DFT results

At the PET-MAD-S 1.6 (machine-learned potential) level, alpha-lead dioxide (remark: without LO-TO splitting) shows a top optical phonon of 621 cm⁻¹. Experiment gives PbO2 (P42/mnm) a highest zone-centre phonon of 653 cm⁻¹ (Raman).
At the PBEsol level, trigonal In3Ga3As2Sb4 (P3m1) (same cell size and shape as In3Al3As2Sb4) (remark: without LO-TO splitting) shows a top optical phonon of 239 cm⁻¹.
According to r2SCAN+D3(BJ), monoclinic ZnN6 (P21/c) (under uniaxial strain of +1.5% in the [010] direction, other dimensions fixed) (remark: without LO-TO splitting) has a top optical phonon of 2279 cm⁻¹.
At the CHGNet 0.3.0 (machine-learned potential) level, rhombohedral Ta2Co3Cu (R-3m) (sheared by +4.5% between the [0001] and [1-100] axes) (remark: without LO-TO splitting) shows a top optical phonon of 288 cm⁻¹.
According to LDA, monoclinic hafnium trisulfide (P21/m) (sheared by +5.4% between the [100] and [010] axes) (remark: without LO-TO splitting) has a top optical phonon of 489 cm⁻¹. In experiments on unstrained HfS3 (P21/m), the highest zone-centre phonon is 527 cm⁻¹ (298 K, Ag mode, Raman).
At the PET-OMat-S (machine-learned potential) level, trigonal Cu2AuIn2 (P3m1) (remark: without LO-TO splitting) shows a top optical phonon of 193 cm⁻¹.
According to SevenNet-l3i5+D3(BJ) (machine-learned potential), tetragonal ordered Sc0.875Al0.125N (I4/mmm) (remark: without LO-TO splitting) has a top optical phonon of 684 cm⁻¹.
According to SevenNet-l3i5 (machine-learned potential), W2Co3Cu (R-3m) (on the lattice of Nb2Co3Cu) (remark: without LO-TO splitting) has a top optical phonon of 335 cm⁻¹.
According to PBEsol, cubic BaGa2 (Fd-3m) (remark: without LO-TO splitting) has a top optical phonon of 161 cm⁻¹.
According to r2SCAN, cubic ZrRuSe (F-43m) (same cell size and shape as ZrRuTe) (remark: without LO-TO splitting) has a top optical phonon of 172 cm⁻¹.
At the r2SCAN level, rhombohedral BeMg2Zn2Te5 (R3m) (remark: without LO-TO splitting) shows a top optical phonon of 467 cm⁻¹.
At the PBEsol level, monoclinic RbNaMgO2 (C2/c) (under biaxial strain of +3% in the (001) plane, other dimensions fixed) (remark: without LO-TO splitting) shows a top optical phonon of 515 cm⁻¹.
At the HSE06 level, SrCd2PtPb (I4mm) (remark: without LO-TO splitting) shows a top optical phonon of 140 cm⁻¹.
According to MEAM (force field), L12 FePd3 (at 2.5 GPa) (remark: without LO-TO splitting) has a top optical phonon of 204 cm⁻¹.
According to r2SCAN, rhombohedral SrSc2SnO6 (R3) (at 4 GPa) (remark: without LO-TO splitting) has a top optical phonon of 704 cm⁻¹.
At the PET-OMat-S+D3(BJ) (machine-learned potential) level, trigonal ordered Cs0.5Li2.5Bi (P3m1) (remark: without LO-TO splitting) shows a top optical phonon of 443 cm⁻¹.